First-principles data

| Crystal | Space group | Case | experiment | Theory | Remark | Result |
|---|---|---|---|---|---|---|
| chalcopyrite copper gallium telluride | - | +0.8% biaxial strain in the (001) plane | - | GGA-PBE | without LO-TO splitting | top zone-centre optical mode 192 1/cm |
| In₂Ge₂O₇ (indium germanate) | Fd-3m | at 3 GPa | - | GGA-PBEsol | - | total (electronic + ionic) dielectric constant 18.6 |
| AuYTe₂ | R3m | - | - | GGA-PBE | - | V/N 37.2 Å³/atom |
| CdAs₂O₆ (cadmium metaarsenate) | P-31m | +3% biaxial strain in the (0001) plane | - | GGA-PBE | - | computed minimum direct band gap 1.746 eV |
| PbPd₃Te₄ | Pmmm | - | - | MACE-MPA-0 (machine-learned potential) | doubtful: it relaxed to a cell whose proportions differ from the given one's by over 8% | V/N 30.3 Å³/atom |
| wurtzite indium phosphide | - | - | InP (P63mc): band gap 1.42 eV (nanostructure, 300 K, photoluminescence) | r2SCAN+D3(BJ) | - | computed minimum direct band gap 1.166 eV |
| ferroelectric lithium tantalate | R3c | +1.2% biaxial strain in the (0001) plane | unstrained LiTaO3 (R3c): a = 5.15, c = 13.756 Å (298 K, powder XRD); unstrained LiTaO3 (trigonal, R3c): density 7.45 g/cm³ (single crystal, 298 K) | GGA-PBE | - | a 5.255 angstrom; unit-cell parameter c 13.83 angstrom; density 7.104 g cm⁻³; mean NN distance 1.967 angstrom; minimum first-shell distance around Li 2.103 angstrom; maximum first-shell Li–neighbour separation r_max 2.326 angstrom |
| LaB₅P | P4mm | - | - | MACE-MPA-0 (machine-learned potential) | without LO-TO splitting | top zone-centre optical mode 1156 1/cm |
| Na₂SrSnS₄ | I-42m | - | - | PET-MAD-S 1.6 (machine-learned potential) | - | formation energy -1.37 eV per atom |
| HfZrGe₂O₈ | I-4 | -1% uniaxial strain along [110] | - | MACE-MPA-0 (machine-learned potential) | - | V/N 10.7 Å³/atom |
| GeSi₃C₃Sn | Pm | +0.75% uniaxial strain along [001] | - | LDA | - | computed VBM–CBM gap 0.00 eV |
| Mo₂Zr₂C₃N | R-3m | - | - | GGA-PBEsol | - | density 7.811 g cm⁻³; mean NN distance 2.214 angstrom; a 3.172 angstrom; unit-cell parameter c 31.06 angstrom; mean Mo-site bond distance (CN = 6) 2.189 angstrom |
| Li2MnF4 | Cmmm | +1% biaxial strain in the (001) plane | - | GGA-PBEsol | - | V/N 11.3 Å³/atom |
| SnF₂Br₂ | Cmmm | - | - | HSE | - | computed VBM–CBM gap 2.40 eV |
| TaNbRu5Pt | Pmm2 | -3% biaxial strain in the (001) plane | - | MACE-MPA-0 (machine-learned potential) | - | V/N 14.7 Å³/atom |
| Cd₂ZnTe₃ | I-4m2 | - | - | GGA-PBE | - | computed minimum direct band gap 0.659 eV |
| NiCuSi₄ | P4/mmm | at 6 GPa | - | GGA-PBE | - | V/N 13.8 Å³/atom |
| BAlAsSb | R3m | - | - | PET-OMat-S (machine-learned potential) | - | V/N 21.2 Å³/atom |
| AsNbO4 | P-1 | - | - | GGA-PBEsol | - | VRH shear modulus G 38.32 GPa; Hill-averaged Young's modulus 88.55 GPa; Poisson's ratio (Hill) 0.155; longitudinal sound velocity v_l (polycrystalline) 4.434 km s⁻¹; isotropic aggregate V_S 2.832 km s⁻¹ |
| PdAgCuIn | P3m1 | - | - | GGA-PBE | - | formation energy -0.01 eV per atom |
| Ti₃V₃Tl₂C₂ | P-4m2 | - | - | PET-OMat-S (machine-learned potential) | - | VRH shear modulus G 53.76 GPa; Hill-averaged Young's modulus 144.1 GPa; c11 236.3 GPa; c12 103.5 GPa; c13 107.4 GPa; c33 244.7 GPa |
| Bi₂O₂Se (bismuth oxyselenide) | I4/mmm | - | - | SevenNet-0 (machine-learned potential) | - | c44 11.30 GPa |
| LuFeO3 | P63cm | -0.8% uniaxial strain along [0001] | unstrained LuFeO3 (orthoferrite, Pnma): saturation moment per atom 0.0108 μB (in a saturating field, weak ferromagnetic moment of canted antiferromagnet) | GGA-PBE | - | net magnetic moment μ 0.82 μ_B/atom |
| ZrTi₂ | P6/mmm | +1.5% biaxial strain in the (0001) plane, other dimensions held | - | SevenNet-0 (machine-learned potential) | - | strain-induced change in total energy 5.166 meV atom⁻¹; mean in-plane stress (negative in compression) 2.773 GPa |
| TaV2MoCN3 | P3m1 | - | - | r²SCAN | - | total DOS at the Fermi energy 0.258 states/eV per atom |
| Cu3VSe2S2 | Cmm2 | -2.4% biaxial strain in the (010) plane | - | r²SCAN | - | a 7.435 angstrom; length of lattice vector b 8.029 angstrom; unit-cell parameter c 5.344 angstrom; density 4.826 g cm⁻³; mean NN distance 2.259 angstrom; minimum first-shell distance around Se 2.342 angstrom |
| B2 ruthenium aluminide | - | -0.5% biaxial strain in the (111) plane | unstrained RuAl (Pm-3m): volume 13.39 Å³/atom (diffraction) | GGA-PBEsol | - | V/N 13.1 Å³/atom |
| BaSrNb2O6 | Fm-3m | - | - | GGA-PBE | - | V/N 13.7 Å³/atom |
| HfSiTe | P4/nmm | - | - | r2SCAN+rVV10 | without LO-TO splitting | top zone-centre optical mode 331 1/cm |
| InBSb2 | R3m | - | - | GGA-PBE | - | density of states within about 0.2 eV of the Fermi energy 0.192 states/eV per atom; Fermi-surface average of v_F 4.537 10⁵ m/s |
| Ta2N3 | P-3m1 | - | - | PET-OMat-S (machine-learned potential) | - | formation energy -0.82 eV per atom |
| GaAlP2 | P3m1 | - | - | GFN1-xTB (tight binding) | - | V/N 22.0 Å³/atom |